AgSbTe2 [Amm2]
functional: HSE06
volume: 28 Å³ per atom
expt.: AgSbTe2 (P4/mmm): volume 27.91 Å³/atom (293 K, diffraction)

TiFePd$_{2}$ [#139]
functional: PBEsol
lowest optical phonon at the zone centre (negative if imaginary): 129.8 cm⁻¹

NpCo$_{2}$Ge$_{2}$ [#139]
functional: PBEsol+U
net moment: 0.8 μB per atom

ordered GeSe$_{0.5}$Te$_{0.5}$, two-dimensional structure, +1.5% in-plane biaxial strain
functional: vdW-DF-cx
remark: doubtful
electron affinity: 3.7 eV

Al$_{5}$GaP$_{5}$As [#25], strained +2.25% in shear between [001] and [010]
functional: HSE06
calculated band gap: 2.0 eV

IrCu$_{8}$ [#139]
functional: PBEsol
energy of formation: 0.1 eV per atom

C$_{8}$H$_{7}$Cl$_{4}$N$_{2}$O$_{2}$ [#11], P = 4.5 GPa
functional: r²SCAN+D3(BJ)
density of states within about 0.4 eV of the Fermi level: 0.036 states/eV per atom

LiIn$_{5}$S$_{4}$Se$_{4}$ [#111], +2% strain applied along the [110] axis
functional: DD-RSH-CAM
calculated smallest direct gap: 2.342 eV